Calculated properties

PET-MAD-S 1.6 (machine-learned potential) gives B$_{8}$As$_{7}$P (space group P3m1) a volume of 13 Å³/atom. PET-OMAD-S+D3(BJ) (machine-learned potential) gives TaOCl$_{2}$Br (space group C2/m) a volume of 23 Å³/atom. HSE06 predicts that the Nb-Cu compound NbCu$_{2}$ (space group I4/mmm) has a volume of 14 Å³/atom. r2SCAN+D3(BJ) gives Ga$_{2}$TeS (space group R3m) a volume of 26 Å³/atom. PBEsol gives the Rb-Li-Bi compound Rb$_{2}$LiBi (space group Cmcm) a volume of 40 Å³/atom. SevenNet-l3i5 (machine-learned potential) predicts that NbNi2Ga (space group Immm) has a volume of 13 Å³/atom. GFN1-xTB (tight binding) predicts that Pb$_{4}$MgTeSe$_{4}$ (space group I4/m) has a volume of 25 Å³/atom. PBEsol predicts that Cs4SeTe (space group R-3m) has a volume of 52 Å³/atom. HSE06 gives YScCS (space group P6$_{3}$mc) a volume of 17 Å³/atom. LDA gives BaMgS2 (space group Cmcm) a volume of 25 Å³/atom. PBEsol gives ZnTiO$_{3}$ (zinc titanium oxide) (space group P$\bar{1}$) (biaxially strained by +1% in the (001) plane) a volume of 14 Å³/atom. Experiment gives SnTe (Fm-3m) a volume of 31.55 Å³/atom (diffraction). PBEsol predicts that cubic SnTe has a volume of 31 Å³/atom. PBEsol gives Tl$_{2}$SiSe$_{3}$ (space group P$\bar{1}$) (biaxially strained by -1.6% in the (001) plane) a volume of 27 Å³/atom. PBEsol gives CmPd$_{2}$ (space group Fd$\bar{3}$m) (remark: not the ground state) a volume of 18 Å³/atom. PET-OMat-S (machine-learned potential) predicts that Mn2N (space group P63/mmc) (at 6 GPa) has a volume of 9 Å³/atom. HSE12 predicts that GaAlS$_{2}$Se (space group Cm) (biaxially strained by +1% in the (100) plane) has a volume of 24 Å³/atom. PBEsol gives TiCo3Zn2 (space group P4/mmm) a volume of 12 Å³/atom. HSE06 gives Sc3C2 (space group P-3m1) a volume of 17 Å³/atom. PBEsol predicts that Li$_{2}$InGaTe$_{4}$ (lithium indium gallium telluride) (space group I$\bar{4}$) has a volume of 31 Å³/atom. HISS+SOC predicts that the Mo-Zn-Al compound MoZn$_{2}$Al (space group P4/mmm) has a volume of 14 Å³/atom. HSE06 gives CdZn$_{3}$S$_{3}$Te (space group P3m1) a volume of 24 Å³/atom. HSE06 gives Cs2HgGeSe4 (space group I-42m) a volume of 34 Å³/atom. LDA predicts that the Ag-Pt compound AgPt (space group P4/nmm) has a volume of 15 Å³/atom. HSE06 predicts that HfNb$_{2}$TaC$_{4}$ (hafnium niobium tantalum carbide) (space group Pmm2) has a volume of 11 Å³/atom.